optB88-vdW run on Li2AgInCl6 (R3) finished: volume = 21.9 Å³/atom
DFT-HSE06 run on Ag2B2TeS2Se (No. 5) finished: formation energy = -0.17 eV/atom
DFT-HSE06 run on ZnCdCs2F6 (No. 225) finished: calculated band gap = 5.69 eV
DFT-HSE06 run on GaOsNbMg (No. 216) (remark: without LO-TO splitting) finished: highest zone-center phonon frequency = 338 cm-1
DFT-PBEsol run on AlNaSe2 (No. 122) finished: volume = 25.8 Å³/atom; vs lab value: AlNaSe2 (C2/c): volume = 24.88 Å³/atom (diffraction)
DFT-PBEsol run on Zr3Ta2 (No. 69) finished: volume = 20.1 Å³/atom
DFT-r2SCAN run on Ga7As6Sb (No. 119) finished: mean electron effective mass = 0.04 m_e
WC run on InScN2 (No. 166) (remark: doubtful: it includes the strain energy of another functional's geometry) finished: formation energy = -1.15 eV/atom
DFT-PBEsol run on BiNi4Mn4Sb3 (No. 215) finished: formation energy = -0.09 eV/atom
DFT-r2SCAN run on Rh2Ni (No. 71), on the lattice of IrRh2 finished: density of states within about 0.2 eV of the Fermi level = 1.383 states/eV per atom, mean Fermi velocity = 2.853 10⁵ m/s, spin polarisation near the Fermi level = -7.99 %, largest spin moment on one atom = 1.005 μB, Drude plasma energy (mean over directions) = 5.802 eV, resistivity times mean free path, ρλ (mean over directions) = 6.420 10⁻¹⁶ Ω m²
DFT-HSE06 run on YRbS2 (No. 194), +2.25% biaxial strain in the (10-10) plane finished: volume = 28.2 Å³/atom; vs lab value: unstrained YRbS2 (R-3m): volume = 26.95 Å³/atom (302 K, diffraction)
HSE03 run on Sn5Si3C2 (No. 160) finished: calculated band gap = 0.00 eV